We ran rVV10 on SnSe (P21/m, no. 11) (-3% uniaxial strain along [100]) and found that its hole mass (harmonic mean over directions) is 0.088 m_e, its energy relative to the unstrained cell is 1.822 meV/atom and its uniaxial stress, positive in tension is -0.775 GPa. Experiment gives unstrained SnSe (orthorhombic, distorted NaCl, Pnma) a hole mass of 0.15 m_e.

When PtS (Fm-3m, no. 225) is calculated with M06-SX, the calculated band gap is 0.00 eV. Measurements on PtS (P42/mmc) find an optical gap of 0.8 eV (300 K, direct).

We ran HSE06 hybrid DFT on Ruddlesden-Popper Ba2ZrO4 (I4/mmm, no. 139) and found that its lattice constant a is 4.187 Å, its lattice constant c is 13.42 Å, its density is 6.069 g/cm³, its mean distance to the nearest neighbour is 2.249 Å and its longest distance from Ba to its first shell of neighbours is 2.964 Å. In the lab, Ba2ZrO4 (I4/mmm) shows a = 4.205, c = 13.587 Å (diffraction).

We ran DFT (PBEsol) on Li2ZnSi (F-43m) (remark: without LO-TO splitting) and found that its highest zone-center phonon frequency is 405 cm-1.

When BaNiS2O8 (R-3, no. 148) is calculated with SevenNet-0 (machine-learned potential), the volume is 13.1 Å³/atom.

We ran HSE06 hybrid DFT on SrAg2GeS4 (Pmn21, no. 31) and found that its lattice constant a is 9.137 Å, its lattice constant b is 6.654 Å, its lattice constant c is 6.494 Å, its density is 4.242 g/cm³, its mean distance to the nearest neighbour is 2.383 Å and its shortest distance from S to its first shell of neighbours is 2.199 Å. In the lab, SrAg2GeS4 (tetragonal, I-42m) shows a density of 4.688 g/cm³ (calculated from X-ray cell).

When TiSn4C5 (P3m1, no. 156) is calculated with r2SCAN meta-GGA, the mean electron effective mass is 0.71 m_e.

When Ti3MoAl2 (P4/mmm, no. 123) (at 6 GPa) is calculated with HSE06 hybrid DFT, the calculated band gap is 0.00 eV.

When Nb2WTe6 (C2/m, no. 12) is calculated with r2SCAN+D3(BJ) (remark: doubtful), the density of states within about 0.2 eV of the Fermi level is 0.296 states/eV per atom.

We ran r2SCAN meta-GGA on La2InO2 (I4/mmm, no. 139) (on the lattice of La2BiO2) and found that its mean distance to the nearest neighbour is 2.635 Å and its mean distance from the In site to its 20 nearest neighbours is 3.942 Å.

We ran DFT (PBEsol) on D0a MoNi3 (+2.4% biaxial strain in the (001) plane, other dimensions held) and found that its density of states within about 0.2 eV of the Fermi level is 0.864 states/eV per atom, its energy relative to the unstrained cell is 22.86 meV/atom and its mean in-plane stress, positive in tension is 12.52 GPa.

We ran DFT-LDA on PtPdGeSi (P4mm, no. 99) and found that its volume is 14.7 Å³/atom.

We ran DFT (PBEsol) on Pb2Zn3STe4 (R3m, no. 160) (remark: doubtful: the gap is so narrow that the bands may be inverted) and found that its mean electron effective mass is 0.57 m_e.

When AlB2-type ZrB2 (P6/mmm, no. 191) (-3% uniaxial strain along [1-100]) is calculated with r2SCAN meta-GGA, the volume is 10.1 Å³/atom. As measured, unstrained ZrB2 (P6/mmm) has a volume of 10.18 Å³/atom (diffraction).

We ran DD-r2SCANH on Rb2ZrI3Br3 (R-3m, no. 166) and found that its calculated smallest direct gap is 4.049 eV.

We ran r2SCAN meta-GGA on SrCaNb2O6 (Pmn21, no. 31) (+2.25% uniaxial strain along [010], other dimensions held) and found that its mean distance to the nearest neighbour is 2.135 Å, its shortest distance from Sr to its first shell of neighbours is 2.560 Å and its longest distance from Sr to its first shell of neighbours is 2.792 Å.

When KLiMnO2 (C2/m, no. 12) (spins alternating (010) planes) is calculated with HISS, the largest spin moment on one atom is 4.214 μB and the energy relative to the ferromagnetic start is -0.64 meV per Mn atom.

We ran PET-OMat-S (machine-learned potential) on Hf4TiTa (Amm2) and found that its volume is 20.8 Å³/atom.

We ran HSE06 hybrid DFT on Sc2InS (R-3m, no. 166) and found that its formation energy is -1.30 eV/atom.

We ran PET-OMat-S (machine-learned potential) on Mg3InTe4 (Cmmm, no. 65) and found that its lowest optical phonon at the zone centre (negative if imaginary) is 36.22 cm⁻¹.

We ran r2SCAN meta-GGA on Ag3PSe4 (Pmn21, no. 31) (-0.8% biaxial strain in the (100) plane) and found that its hole mass (harmonic mean over directions) is 0.959 m_e, its energy relative to the unstrained cell is 0.746 meV/atom and its mean in-plane stress, positive in tension is -0.585 GPa.

We ran rev-vdW-DF2 on C8H6O4S2W (P-1) and found that its hole mass (harmonic mean over directions) is 3.795 m_e.

When Pb3GeO (Pm-3m, no. 221) (on the lattice of Pb3SiO) is calculated with r2SCAN meta-GGA, the density of states within about 0.2 eV of the Fermi level is 0.208 states/eV per atom.

When Sn2Pb2HgS5 (Cm, no. 8) is calculated with PET-OMat-S (machine-learned potential) (remark: without LO-TO splitting), the highest zone-center phonon frequency is 223 cm-1.